Computed values

formula  space group  system  functional  remark  result  measured
LaY5N6  C2/m, no. 12  point defect Sr_Y (site 2 of 3), 1/20 substitution  r2SCAN+SOC  -  theoretical largest energy gap near the Fermi level 0.727 eV; theoretical HOMO-LUMO gap 0.000 eV  -
GeS2  P42/nmc  Br substituting for S, 1 in 16  optPBE-vdW  -  theoretical largest energy gap near the Fermi level 0.514 eV; theoretical HOMO-LUMO gap 0.000 eV  undoped GeS2 (amorphous): optical gap 3.2 eV (298 K, approximate)
K2VCl3F  Immm, no. 71  -  hybrid DFT (HSE06)  not the ground state  theoretical largest energy gap near the Fermi level 3.163 eV; theoretical HOMO-LUMO gap 3.163 eV; largest atomic spin magnetic moment 2.404 μB  -
Pb7S3Se4  Cm, no. 8  -  r2SCAN+rVV10  -  theoretical largest energy gap near the Fermi level 0.551 eV; theoretical HOMO-LUMO gap 0.551 eV  -
SrCaU2O8  P2/m, no. 10  -  hybrid DFT (HSE06)  -  theoretical largest energy gap near the Fermi level 3.656 eV; theoretical HOMO-LUMO gap 3.656 eV  -
MgCd3SeTe3  Pmm2  -  hybrid DFT (HSE06)  -  theoretical largest energy gap near the Fermi level 1.712 eV; theoretical HOMO-LUMO gap 1.712 eV  -
Ag2SbAlS4  P1, no. 1  point defect Br_S (site 3 of 4), 1/16 substitution  hybrid DFT (HSE06)  doubtful: this method may have relaxed the cell to another structure than the given one  theoretical largest energy gap near the Fermi level 1.592 eV; theoretical HOMO-LUMO gap 0.000 eV  -
Cd3HgZn2Te6  Pm, no. 6  -  DD-r2SCANH  -  theoretical largest energy gap near the Fermi level 1.440 eV; theoretical HOMO-LUMO gap 1.440 eV  -
KTlPb2Br6  R3  Bi substituting for Pb (site 1 of 2), 1 in 6  hybrid DFT (HSE06)  -  theoretical largest energy gap near the Fermi level 2.242 eV; theoretical HOMO-LUMO gap 0.000 eV; net spin magnetic moment per cell 1 μB; largest atomic spin magnetic moment 0.351 μB  -
Y2ScAlN4  I-4, no. 82  point defect O_N, 25% O doping  DD-r2SCANH  -  theoretical largest energy gap near the Fermi level 1.483 eV; theoretical HOMO-LUMO gap 0.523 eV; net spin magnetic moment per cell 1 μB; largest atomic spin magnetic moment 0.105 μB  -
InGa3Al2Sb6  C2, no. 5  -  DFT (r2SCAN)  -  theoretical largest energy gap near the Fermi level 0.722 eV; theoretical HOMO-LUMO gap 0.722 eV  -
β-ZnMoO4  -  point defect Na_Mo, 1/4 substitution  hybrid DFT (HSE06)  doubtful: the cell may not be fully relaxed  theoretical largest energy gap near the Fermi level 1.190 eV  ZnMoO4 (P2/c): optical gap 3.17 eV (at an unstated temperature, by optical absorption, on a powder of microcrystals)